Computed values

At the DFT-r2SCAN level, the (110) surface of YCu (Pm-3m) (14.5 Å film) shows an E_vac − E_F of 3.3 eV. At the DFT-PBEsol level, ordered YIn0.5Ga0.5O3 (#146) shows an incompressibility of 162 GPa. According to SevenNet-0+D3(BJ) (machine-learned potential), the point defect Cd_Bi in demicheleite-(Br) (bismuth sulfobromide) (#62) (1 in 8) has a substitutional energy of 0.5 eV. According to DFT-PBEsol, the point defect O_C in Ta2W3CN4 (#187) (1 in 4) has a density of states within about 0.4 eV of the Fermi energy of 0.370 states/eV per atom. At the PBE+D3(BJ) level, a 2D form of CuSnO2 (#99) (3 layers) (remark: doubtful) shows an energy of cleavage of 0.5 J/m^2. According to DFT-PBE, a thin (100)-oriented layer of Li2AgCd (about 11 Å thick ({110} on the underlying cubic axes), with Au for the outermost Ag) has a theoretical electronic band gap of 0.0 eV. According to DFT-PBEsol, zinc orthostannate (#55) has an incompressibility of 161 GPa. In the lab, Zn2SnO4 (inverse cubic spinel, Fd-3m) shows a bulk modulus of 150 GPa (300 K, high-pressure synchrotron powder XRD). At the rSCAN level, the point defect As_O (site 2 of 3) in Ba3Zr2O7 (#139) (14.3% As) (remark: doubtful: the moment doesn't fit the electron count, so bands are partly filled on this k-mesh) shows a net spin magnetic moment per cell of 0.889 μB and a largest local magnetic moment (spin contribution) of 0.350 μB. At the DFT (LDA) level, an ordered Zr0.5Hf0.5O2(010) slab (#59) (7.1 Å film) shows a valence band maximum below the vacuum level of 6.1 eV. At the DFT-HSE06 level, the point defect O_N in willemite-II silicon nitride (6.25% O) (remark: doubtful) shows a net spin magnetic moment per cell of 0.000 μB and a largest local magnetic moment (spin contribution) of 0.000 μB. According to DFT-PBEsol, the point defect V_Cd^{×} in Na2CdPb (#216) (32-atom cell) has a mean outward displacement of first-shell atoms from the defect site of -0.203 Å and a max. displacement of host atoms of 0.415 Å. According to PW91, a PtPdGeSi(100) slab (#31) (3.6 Å film) has an E_vac − E_F of 4.8 eV. At the PET-MAD-S 1.6 (machine-learned potential) level, ordered Mg0.75Zn0.25O (#221) shows a mixing enthalpy with respect to Fm-3m ZnO and Fm-3m MgO of -2.738 meV per atom. According to DFT (LDA), bismuth telluride (#166) has a mean atomic volume of 32 Å3/atom. Measurements on it find a volume of 33.95 Å³/atom (diffraction). According to PBE+D3(BJ), the point defect V_Ta^{×} (site 2 of 2) in 4Hb-tantalum diselenide (36-atom cell, Se-rich) has a ΔE_f of 1.8 eV. At the DFT-PBEsol level, ordered Cd0.8Hg0.2Te0.2Se0.8 (#8) shows a mixing enthalpy with respect to Imm2 Cd4HgTe5 and Imm2 Cd4HgSe5 of 10.57 meV per atom.